DFT results

| Compound | Space group | System | Functional | Remark | Result | measured |
|---|---|---|---|---|---|---|
| Nb3Mn8In | P3m1 | W substituting for Nb (next to 1 In, 12 Mn and 3 Nb), 1 in 9 | PBEsol | - | substitution energy 0.39 eV | - |
| ordered Cd0.2Hg0.4Zn0.4Te (100) | C2, No. 5 | 20.0 Å film | r2SCAN+D4 | - | electron affinity 4.43 eV | - |
| Y3Pd2Zn | P-3m1 | neutral Y vacancy (next to 7 Pd, 6 Y and 1 Zn), 36-atom cell, from the pure elements | PET-MAD-S 1.6 (machine-learned potential) | - | defect formation energy 1.23 eV | - |
| L12 CrPt3 | Pm-3m | Bi substituting for Cr, 1 in 8 | HSE06 | - | density of states within about 0.4 eV of the Fermi level 0.728 states/eV per atom; spin polarisation near the Fermi level 30.61 %; largest spin moment on one atom 3.592 μB | - |
| δ′-NbN | P63/mmc | Pd substituting for Nb, 1 in 18 | r2SCAN+D3(BJ)-ATM | - | density of states within about 0.4 eV of the Fermi level 0.211 states/eV per atom | - |
| intermetallic Au3Sn2Bi2 | C2/m, No. 12 | - | HSE06 | - | calculated band gap 0.00 eV | - |
| Ruddlesden-Popper Sr2TiO4 | I4/mmm | Sc substituting for Sr, 1 in 10 | TASK | - | calculated widest gap near the Fermi level 3.245 eV; calculated gap between filled and empty levels 0.000 eV | undoped Sr2TiO4 (K2MgF4-type layered perovskite, I4/mmm): band gap 3.46 eV (powder, diffuse reflectance spectroscopy) |
| V2AlN (vanadium aluminum nitride) | P6_3/mmc, No. 194 | (11-20) slab, 7.1 Å film | r²SCAN | - | surface energy 2.47 J/m² | - |
| ordered Mg0.25Cd0.25Zn0.5Te | Fmm2, No. 42 | - | B1WC | - | calculated band gap 2.10 eV | - |
| Y3Sc2AlN6 (yttrium scandium aluminum nitride) | C2/m, No. 12 | (010) slab, 4.9 Å film | HISS | - | calculated smallest direct gap 0.917 eV | - |
| Sn2PbS2Se (001) | Cmc2_1, No. 36 | 8.8 Å film | HISS | - | ionization potential 5.06 eV | - |
| intermetallic TiV2 (10-10) | P6_3/mmc, No. 194 | 4.3 Å film | r²SCAN | - | work function 4.01 eV | - |
| PbZnSeTe | P3m1 | sheet, 1 layer | HSEsol | - | calculated band gap 1.89 eV | - |
| intermetallic IrAl2 (10-10) | P-62m, No. 189 | 12.3 Å film | HSE06 | - | work function 4.74 eV | - |
| Sn2Ge7Si3 | Cm | - | GFN1-xTB (tight binding) | - | bulk modulus 66 GPa | - |
| intermetallic Ta2MoCo (110) | P4/mmm, No. 123 | 8.9 Å film | EAM (force field) | - | surface energy 2.14 J/m² | - |
| Ti3Al (trititanium aluminide) | I4/mmm, No. 139 | B_i^0 defect, 36-atom cell | PBEsol | - | density of states within about 0.4 eV of the Fermi level 1.045 states/eV per atom | - |
| CrMnRuAs | F-43m | - | PET-OMat-S (machine-learned potential) | - | bulk modulus 128 GPa | - |
| CsAu2P (cesium gold phosphide) | Cmcm, No. 63 | (010) slab, 14.4 Å film | HSE06 | - | calculated smallest direct gap 1.671 eV | - |
| LaO2 | Immm | (010) surface, 13.2 Å film | r²SCAN | - | surface energy 0.62 J/m² | - |
| La2Rh4NiAs3 (lanthanum rhodium nickel arsenide) | C222, No. 21 | - | r²SCAN | - | lattice constant a 5.992 Å; lattice constant b 5.996 Å; lattice constant c 10.07 Å | - |
| Ag2Cu7 | P-31m | (11-20) surface, 6.8 Å film | r²SCAN | doubtful | density of states within about 0.2 eV of the Fermi level 0.348 states/eV per atom | - |
| InSiTe3 | P-31m, No. 162 | Li_In defect, 1 in 6 | LDA | doubtful: it includes the strain energy of another functional's geometry | substitution energy 0.02 eV | - |
| AgZnGaSe3 (silver zinc gallium selenide) | Cm, No. 8 | (010) slab, 6.0 Å film | HSE06 | - | calculated band gap 2.48 eV | - |